Simulation summary

Formula, Symmetry, Case, Theory, Remark, Result, expt.
Ge2SSe3, C2, uniaxial [001] strain of +1.6%, PBE, -, calculated band gap E_g 1.8 eV, -
SnSi4C5, I-4m2, strained +1.8% in shear between [100] and [001], PBE, doubtful, reciprocal of the direction-averaged inverse hole effective mass 0.530 m₀, -
c-BN, -, -, LDA, -, total (electronic + ionic) dielectric constant 7, "static permittivity = 7.1 (300 K, infrared reflectivity)"
CsCl-type RuAl, -, uniaxial [110] strain of +2.4%, PBEsol, -, density of states within about 0.2 eV of the Fermi energy 0.780 states/eV per atom; Fermi-surface average of v_F 5.624 10⁵ m/s; strain energy 7.020 meV/atom; axial stress under uniaxial loading (tensile positive) 6.901 GPa, -
InGa3Al2P6, P3m1, -, r²SCAN, -, calculated density 3.683 g/cm^3; average nearest-neighbor distance ⟨d_NN⟩ 2.372 Å; lattice parameter along the a axis 3.911 Å; cell length c 19.19 Å; average P-site bond length (4 nearest neighbors) 2.397 Å, -
PbGe2, P3m1, -, r²SCAN, -, mean atomic volume 28 A^3/atom, -
Sr4AuInN2, Amm2, uniaxial [100] strain of +2.4%, PBEsol, -, mean atomic volume 24 A^3/atom, -
W3MoSe4Te4, Pm, strained +1.2% in shear between [001] and [010], r²SCAN+rVV10, -, strain energy 0.154 meV/atom; shear stress τ 0.166 GPa, -
SnSiO4, C2, uniaxial [001] strain of +2%, PBEsol, -, m_e* 0.65 m₀, -
Mo2CoNi2, I4mm, in the unit cell of Fe2CoNi2, AM05, -, density of states within about 0.2 eV of the Fermi energy 0.997 states/eV per atom; spin polarization near the Fermi level -42.80 %; max. atomic spin moment m_s 0.892 Bohr magnetons, -
Ru11Rh, Pmm2, -, PBE, -, density of states within about 0.4 eV of the Fermi energy 0.883 states/eV per atom, -
Al5BN6, R3, uniaxial [0001] strain of +2.4%, PBEsol, -, average transverse strain -0.452 %, -
LiCrS2, P-3m1, -, LDA, not the ground state, mean atomic volume 15 A^3/atom, volume = 15.57 Å³/atom (diffraction)
HfO2, P4_2/nmc, under biaxial strain of +1% in the (001) plane, HSE06@PBE, -, calculated smallest direct gap 6.418 eV, unstrained HfO2 (phase not stated): smallest direct gap = 5.9 eV
SnGeO4, P321, -, PBEsol, -, m_e* 0.42 m₀, -
Ta2CS, R-3m, under biaxial strain of -2.4% in the (10-10) plane, r²SCAN, -, density of states within about 0.2 eV of the Fermi energy 0.376 states/eV per atom; Fermi-surface average of v_F 5.492 10⁵ m/s; strain energy 21.07 meV/atom; mean in-plane stress σ_∥ (positive = tensile) -10.35 GPa, -
L12 FePt3, -, -, PBE, not the ground state, density of states within about 0.2 eV of the Fermi energy 1.107 states/eV per atom; Fermi-surface average of v_F 3.171 10⁵ m/s; spin polarization near the Fermi level -36.29 %; max. atomic spin moment m_s 3.259 Bohr magnetons; unscreened plasma energy averaged over polarisation directions 5.687 eV; ρ_0λ averaged over transport directions 8.113 10⁻¹⁶ Ω m², "ordered moment = 3.3 μB (Cu3Au type, for Fe, 0 K, saturation moment)"
Mg2GeSiN4, Pc, uniaxial [010] strain of -1.5%, PBE, -, first-shell Mg bond distance (max.) 2.123 Å; average transverse strain 0.396 %, -
Ga3AlO6, Cm, under biaxial strain of -0.5% in the (010) plane, PBEsol, doubtful, reciprocal of the direction-averaged inverse hole effective mass 3.193 m₀, -
BAlN2, P-4m2, -, PBEsol, -, lattice parameter along the a axis 2.796 Å; cell length c 4.126 Å; calculated density 3.389 g/cm^3; average nearest-neighbor distance ⟨d_NN⟩ 1.693 Å, -
TiS2, P-3m1, -, optB88-vdW, -, lowest optical phonon frequency at Γ (imaginary shown as negative) 132.0 cm-1, -
In2AlN2Sb, I-4m2, -, PBE, doubtful, density of states within about 0.2 eV of the Fermi energy 0.308 states/eV per atom, -
SnSi5C3Ge3, Pm, -, PET-OMat-S (machine-learned potential), -, mean atomic volume 16 A^3/atom, -
Hg3S2Se, P3m1, -, PET-MAD-S 1.6+D3(BJ) (machine-learned potential), -, lowest optical phonon frequency at Γ (imaginary shown as negative) 14.45 cm-1, -